| crystal | space group | system | experiment | theory | remark | result |
|---|---|---|---|---|---|---|
| Ag2CeAs2 | P-3m1, #164 | ε_biax = -1.5% in the (10-10) plane, all other strains zero | - | DFT-LDA | - | calculated band gap 0.38 eV |
| tetragonal SrTiO3 | I4/mcm, #140 | ε_biax = +1.5% in the (001) plane, all other strains zero | unstrained SrTiO3 (Pm-3m): electronic permittivity 5.8 (powder, infrared reflectivity fit), refractive index 2.49 (average index) | DFT (PBEsol) | - | lowest optical phonon at the zone centre (negative if imaginary) -155.1 cm⁻¹; mean electronic relative permittivity 6.417; long-wavelength refractive index (mean over directions) 2.533 |
| antiperovskite Sr3PbO | - | - | a = 5.15 Å (antiperovskite) | DFT (PBEsol) | - | density 6.031 g/cm³; mean distance to the nearest neighbour 2.769 Å; lattice constant a 5.115 Å; mean distance from the Sr site to its 2 nearest neighbours 2.558 Å |
| MnPdCo2Ni4 | Pmm2, #25 | - | - | PET-OMat-S (machine-learned potential) | without LO-TO splitting | highest zone-center phonon frequency 269 cm⁻¹ |
| PbSnO2 | - | 2D form, uniaxial strain εyy = +1%, y in-plane and ⊥ shortest lattice vector | - | DFT (PBE) | - | electron affinity 2.21 eV |
| CrTaS2Se2 | P3m1, #156 | ε_biax = +1.5% in the (0001) plane, all other strains zero | - | DFT-LDA | - | density of states within about 0.2 eV of the Fermi level 0.572 states/eV per atom; energy relative to the unstrained cell 6.321 meV/atom; mean in-plane stress, positive in tension 3.589 GPa |
| InAlPCl | R3m, #160 | - | - | HSE06 hybrid DFT | - | calculated smallest direct gap 1.763 eV |
| Co3Sn2S2 | R-3m, #166 | -2% (11-20) biaxial strain | unstrained Co3Sn2S2 (rhombohedral shandite, R-3m): ordered moment 0.3 μB (for Co, earlier transport measurements as cited) | DFT-LDA | - | density of states within about 0.2 eV of the Fermi level 0.626 states/eV per atom; spin polarisation near the Fermi level 9.03 %; largest spin moment on one atom 0.215 μB; energy relative to the unstrained cell 9.159 meV/atom; mean in-plane stress, positive in tension -5.092 GPa |
| Ga2SeS | P-6m2 | -1.2% biaxial strain in the (0001) plane | - | r²SCAN+rVV10 | - | hole mass (harmonic mean over directions) 0.406 m_e; energy relative to the unstrained cell 3.201 meV/atom; mean in-plane stress, positive in tension -1.748 GPa |
| In3GaN3As | P3m1, #156 | ε_biax = +2% in the (11-20) plane, all other strains zero | - | SevenNet-0 (machine-learned potential) | doubtful: it relaxed to a cell whose proportions differ from the given one's by over 8%; without LO-TO splitting | highest zone-center phonon frequency 472 cm⁻¹ |
| CuS | P63mc, #186 | under 12 GPa pressure | - | DFT (PBEsol) | - | density of states within about 0.2 eV of the Fermi level 0.620 states/eV per atom |
| Bi2TaSbO8 | Cm, #8 | - | - | SevenNet-0 (machine-learned potential) | - | formation energy -1.84 eV per atom |